Computed values

Task: estimate the HSE06 hybrid DFT result for the La4HfAs5(100) surface (I4) (film thickness 14.1 Å).
Answer: work function 3.2 eV

Q: What does HSE06 hybrid DFT give for a neutral Co-site vacancy in Fe3Co4Pt (I4/mmm) (32-atom host supercell, chemical potentials taken from the elemental phases) (remark: doubtful: it includes the strain energy of another functional's geometry)?
A: The E_form is 1.8 eV.

Q: What does HSE06 hybrid DFT give for Ta incorporated on the Ge sublattice in stannite Cu2HgGeS4 (site fraction 1/4) (remark: doubtful: the moment doesn't fit the electron count, so bands are partly filled on this k-mesh)?
A: The calculated max. energy gap near EF is 0.723 eV, the calculated occupied-unoccupied gap is 0.000 eV, the total magnetic moment per cell is 0.500 μ_B and the largest local magnetic moment (spin contribution) is 0.310 μ_B.
When undoped Cu2HgGeS4 (high-temperature orthorhombic, Pmn21) is measured, the band gap is 1.6 eV.

Task: estimate the r2SCAN+rVV10 result for Sn incorporated on the Ti sublattice (site 2 of 3) in Ti3TaGa2N2 (P3m1) (site fraction 1/12).
Answer: DOS near EF (about ±0.4 eV) 0.418 states/eV per atom

Task: estimate the N12-SX result for the (11-20) surface of CdS (R3m) (6.2 Å film).
Answer: VBM depth below vacuum 6.5 eV
Experiment gives CdS (P63mc) an ionisation energy of 7.26 eV (photoemission).

Q: What does DFT (PBEsol) give for Rb3RhF6 (P-3m1)?
A: The VRH shear modulus G is 8.29 GPa, the aggregate Young's modulus Y (VRH) is 20.50 GPa, the elastic stiffness constant C11 is 23.45 GPa, the elastic stiffness constant C12 is 6.13 GPa, the elastic stiffness constant C13 is 5.18 GPa and the elastic stiffness constant C33 is 39.53 GPa.

Q: What does HSE06 hybrid DFT give for W incorporated on the Cr sublattice in NbCrN (P4/nmm) (site fraction 1/8)?
A: The DOS near EF (about ±0.4 eV) is 0.280 states/eV per atom.

Task: estimate the DFT (PBEsol) result for the ordered PbS0.75Se0.25(010) surface (P21/m) (film thickness 10.5 Å).
Answer: surface energy γ 0.5 J m-2

Task: estimate the r2SCAN meta-GGA result for the CaHgSn(10-10) surface (P63mc) (film thickness 4.2 Å).
Answer: mean nearest-neighbor separation 2.897 Å, distance between the top and bottom atomic planes of the slab 2.702 Å and minimum interatomic distance 2.727 Å

Q: What does PET-OMat-S (machine-learned potential) give for K3RbCdP2 (R3m)?
A: The transverse acoustic velocity vT in polycrystalline form is 1.738 km/s and the ΘD (elastic) is 171.7 K.

Q: What does PBEsol+SOC give for P incorporated on the O sublattice (6-fold site) in Ca6SnO8 (Fm-3m) (site fraction 1/16)?
A: The total magnetic moment per cell is 0.998 μ_B, the largest local magnetic moment (spin contribution) is 0.307 μ_B and the largest single-atom μ_orb (magnitude) is 0.009 μ_B.

Q: What does HSE06 hybrid DFT give for a neutral C interstitial defect in Mg2BiO4 (I41/amd) (28-atom host supercell, chemical potentials taken from the elemental phases) (remark: doubtful: it includes the strain energy of another functional's geometry)?
A: The E_form is -1.2 eV.

Task: estimate the r2SCAN meta-GGA result for YNi2In (R-3m).
Answer: formation energy from the elements -0.4 eV atom⁻¹

Q: What does HSE06 hybrid DFT give for MgHoSn (I4/mmm)?
A: The magnetic moment is 1.4 μ_B/atom.

Q: What does r2SCAN meta-GGA give for Hg substituting for In (site 2 of 2) in NaScIn2Cl6 (R3) (1 in 8)?
A: The total magnetic moment per cell is 1 μ_B and the largest local magnetic moment (spin contribution) is 0.471 μ_B.

Task: estimate the WC result for SrY4In5 (P4/mmm).
Answer: DOS near EF (about ±0.2 eV) 0.599 states/eV per atom

Q: What does r2SCAN meta-GGA give for Ni incorporated on the Pt sublattice (site 3 of 3) in Pt5Au (P4/mmm) (site fraction 1/20)?
A: The ΔE_sub is -0.3 eV.

Q: What does rVV10 give for USb2O6 (C2/m)?
A: The a-axis lattice constant is 13.58 Å, the unit-cell edge length b is 4.031 Å and the lattice parameter c is 5.210 Å.
Experimentally, USb2O6 (C2/m) has a = 13.49, b = 4.003, c = 5.142 Å (crystal structure determination, on the paper's own axes).

Task: estimate the vdW-DF-C09 result for LiFe3C (Pm-3m).
Answer: calculated band gap Eg 0.0 eV

Q: What does r2SCAN meta-GGA give for Hf3ZrTi4Al6 (Imm2)?
A: The average volume per atom is 18 Å³ per atom.

Task: estimate the r2SCAN meta-GGA result for the (110) surface of ScAuAgGa (F-43m) (4.6 Å film).
Answer: surface energy γ 1.1 J m-2

Task: estimate the r2SCAN meta-GGA result for Mo incorporated on the Ge sublattice in L12 Ni3Ge (Pm-3m) (25% Mo doping).
Answer: a-axis lattice constant 3.549 Å, average distance from the dopant site to its 12 nearest neighbors 2.503 Å and ΔV_atom/V_atom 1.437 %

Q: What does r2SCAN+rVV10 give for Hf6MnVN2 (Amm2) (remark: doubtful: the cell and its end members may not have kept one structure)?
A: The formation energy referenced to the Cmcm phases of Hf3MnN and Hf3VN is -66.50 meV per atom.

Q: What does r2SCAN meta-GGA give for Cr5NiS8 (P-1) (remark: not the ground state; doubtful)?
A: The average volume per atom is 17 Å³ per atom.

Task: estimate the PBEsol+DMFT result for YRhTe (F-43m).
Answer: largest screened d-shell local moment in the paramagnetic phase 0.026 μ_B and largest instantaneous d-electron local moment 1.096 μ_B

Q: What does r2SCAN meta-GGA give for the TiVO4(001) surface (C2/m) (film thickness 12.3 Å)?
A: The VBM depth below vacuum is 6.1 eV.

Q: What does MACE-MPA-0+D3(BJ) (machine-learned potential) give for C incorporated on the O sublattice (site 3 of 4) in orthorhombic lanthanum orthotantalate (site fraction 1/16)?
A: The ΔE_sub is 8.2 eV.

Task: estimate the DFT (PBEsol) result for a substitutional W dopant in fcc nickel (6.25% W doping).
Answer: a-axis lattice constant 3.493 Å, average distance from the dopant site to its 12 nearest neighbors 2.482 Å and ΔV_atom/V_atom 2.683 %

Task: estimate the DFT (PBEsol) result for Dy incorporated on the Y sublattice in yttrium vanadate (YVO4) (I41/amd) (site fraction 1/6).
Answer: a-axis lattice constant 7.109 Å, lattice parameter c 6.241 Å, average distance from the dopant site to its 8 nearest neighbors 2.357 Å and ΔV_atom/V_atom 0.044 %

Q: What does r2SCAN meta-GGA give for neutral Zr on the Lu site (site 1 of 2) in Lu4Zr3O12 (P-1) (supercell of 38 atoms)?
A: The total magnetic moment per cell is 1 μ_B and the largest local magnetic moment (spin contribution) is 0.248 μ_B.

Q: What does HSE06 hybrid DFT give for the Cd4HgS3Se2(010) surface (R3m) (film thickness 4.2 Å)?
A: The EA is 3.6 eV.

Task: estimate the optB88-vdW result for the LaIrAl2(110) surface (Cmcm) (film thickness 7.8 Å).
Answer: calculated band gap Eg 0.0 eV